Simulation summary

formula, symmetry, case, theory, theoretical band-gap energy [eV], expt.
NiCu2In, "F-43m, No. 216", -, LDA, 0.00, -
Mg2Si, "Fm-3m, No. 225", +1% [111] uniaxial strain, mBJ, 0.56, unstrained Mg2Si (Fm-3m): band gap = 0.77 eV (extrapolated to 0 K)
BaCu2S2, I4/mmm, -, PBEsol, 0.38, "BaCu2S2 (α, Pnma): band gap = 2.3 eV"
ZrNi2Si2, "Fmmm, No. 69", -, PBEsol, 0.00, -
rock-salt ZrC, -, P = 2 GPa, PBEsol, 0.00, -
HfSiS4, "I41/amd, No. 141", -, PBE0@PBE, 3.42, -
cubic antiperovskite Ca3NSb, -, ε_biax = -1% in the (111) plane, PBE0@PBE, 1.93, -
ScInN2, "R-3m, No. 166", -, GW (G0W0@PBEsol), 3.03, -
K2CdCl4, "I4/mmm, No. 139", -, HSE06@PBE, 4.49, -
CrMo3, Fm-3m, -, PBEsol, 0.00, -
ScGaPAs, "R3m, No. 160", in the unit cell of InGaPAs, LDA, 0.83, -
pretulite (ScPO4), -, -, AM05, 4.63, band gap = 7.2 eV
Ta2Nb3, "R-3m, No. 166", in the unit cell of Ta2Mo3, LDA (VWN), 0.00, -
BeCdSSe, "P3m1, No. 156", ε_biax = -2.4% in the (0001) plane, GW (G0W0@PBE), 1.66, -
CaMg2Sb2, "P-3m1, No. 164", P = 3 GPa, LDA, 0.58, -
MgZnSe2, "P3m1, No. 156", ε_biax = -1.5% in the (0001) plane, PBE, 1.71, -
B4AsN3, P-43m, -, LDA, 0.49, -
w-BN, -, ε_biax = -2% in the (10-10) plane, HSE06@PBE, 6.47, unstrained BN (phase not stated): band gap = 5.9 eV (298 K)
NaCl-type SrO, -, -, PBE+D3(BJ), 3.27, band gap = 5.9 eV (rock-salt)
ZrTaNb2N4, "P-6m2, No. 187", -, r2SCAN, 0.00, -
AlBPSb, "P3m1, No. 156", +1.6% [0001] uniaxial strain, LDA, 0.55, -
Mg3In2, "R-3m, No. 166", -, PBE, 0.00, -
3C-SiC, F-43m, "+2% uniaxial strain along [110], other dimensions held", GW (G0W0@PBE), 2.08, "unstrained SiC (3C, F-43m): band gap = 2.2 eV (298 K)"
LiIrGa2, Fm-3m, at 9 GPa, r2SCAN, 0.00, "LiIrGa2 (Fm-3m) at ambient pressure: band gap = 0 eV (a metal, no gap)"